First-principles data

We ran PET-OMat-S+D3(BJ) (machine-learned potential) on ordered GaSe0.5S0.5 (No. 160) (biaxially strained by +2% in the (0001) plane) and found that its energy relative to the unstrained cell is 6.795 meV/atom and its mean in-plane stress, positive in tension is 2.264 GPa. We ran DFT (r2SCAN) on rutile-type tungsten(IV) oxide (at p = 3 GPa) and found that its computed band gap is 0.00 eV. When UGe3 (Pm-3m) is calculated with rVV10, the volume is 19.3 Å³/atom. In the lab, UGe3 (Pm-3m) shows a volume of 18.60 Å³/atom (diffraction). When Nb3W6Ta2Mo (Immm) (at 3 GPa) is calculated with hybrid DFT (HSE06), the volume is 16.3 Å³/atom. When Ti2Hf5N3 (No. 166) is calculated with PET-OMat-S (machine-learned potential), the shear modulus (Hill average) is 85.80 GPa, the Young's modulus (Hill average) is 216.2 GPa, the elastic constant C11 is 286.3 GPa, the elastic constant C12 is 98.16 GPa, the elastic constant C13 is 73.68 GPa and the elastic constant C33 is 287.2 GPa. When PdBa2S (No. 123) is calculated with RPA@r2SCAN, the energy relative to the R-3m order is -6.779 meV/atom. When Ba2SbTaO6 (R-3) (at 6 GPa) is calculated with GW (G₀W₀@PBEsol), the computed smallest direct gap is 2.363 eV. We ran DFT-PBEsol on ordered Ba0.5Sr0.5AuSF (No. 99) and found that its formation energy is -1.92 eV/atom. We ran revM11 on MgZn3Hg2Te6 (C2) (-0.8% biaxial strain in the (001) plane) and found that its computed band gap is 5.56 eV. When Sn4Ag3LiBa2 (No. 115) is calculated with MS-PBEl, the formation energy is -0.47 eV/atom. We ran DFT-PBEsol on AlCr2 (No. 164) (magnetic moments in a 120° spiral) and found that its lattice constant a is 4.058 Å, its lattice constant c is 2.524 Å, its density is 6.042 g/cm³ and its mean distance to the nearest neighbour is 2.450 Å. As measured, AlCr2 (I4/mmm) has a density of 5.633 g/cm³ (X-ray). We ran hybrid DFT (HSE06) on ScIn3S6 (R3) and found that its computed band gap is 2.39 eV.